Benchmark for BaHfSi3O9 (P-6c2)

Lattice constant a. Experiment gives 6.773 Å (diffraction). Calculations give 6.763 Å with DFT (r2SCAN).

Lattice constant c. In the lab it is 10.005 Å (diffraction). Calculations give 10.01 Å with DFT (r2SCAN).

Volume. Measurements give 14.20 Å³/atom (diffraction). Calculations give 14.05 Å³/atom with r²SCAN0, 14.11 Å³/atom with DFT-PBEsol, 14.91 Å³/atom with BLYP, 14.2 Å³/atom with PET-MAD-S 1.6 (machine-learned potential), 14.67 Å³/atom with MACE-MPA-0 (machine-learned potential) and 14.22 Å³/atom with DFT (r2SCAN).